Simulation summary

tetragonal Sr₄ZnCdSi₄O₂S₁₂ (P4̄) by DFT-r2SCAN → volume 23.0 Å³ per atom
monoclinic Pd₆PbSb (C2/m), P4/mmm order by DFT-r2SCAN → density of states within about 0.4 eV of the Fermi level 0.420 states/eV per atom
monoclinic BaTeF₆ (C2) by WC → volume 16.0 Å³ per atom; vs expt.: BaTeF6 (Fdd2): volume 16.11 Å³/atom (diffraction)
monoclinic K₂Li₂HfS₄ (C2/m) by DFT-HSE06 → formation energy -1.58 eV per atom
GaScO3 (R3m) by DFT-PBEsol → electron effective mass 0.28 electron masses
ZrTa3Si2 (Fmm2) by DFT-HSE06 → density of states within about 0.2 eV of the Fermi level 0.430 states/eV per atom
monoclinic Ni₇PtAl₄ (Pm) by DFT-r2SCAN → volume 11.7 Å³ per atom
tetragonal WPt₅ (P4/mmm) by TM → formation energy -0.14 eV per atom
KNp2Te6 (Immm), +2% biaxial strain in the (001) plane by DFT-PBEsol (remark: doubtful: the k-mesh, or the interpolation on it, may be too coarse) → magnetic moment 0.69 μB per atom
β-oxygen (R3̄m) by r2SCAN+D3(BJ) → electron effective mass 2.82 electron masses
hexagonal LaNiAl (P6̄2m) by vdW-DF3-opt2 → density of states within about 0.2 eV of the Fermi level 0.727 states/eV per atom
GdVO4 (I41/amd), -0.75% biaxial strain in the (100) plane by DFT-PBEsol → magnetic moment 1.17 μB per atom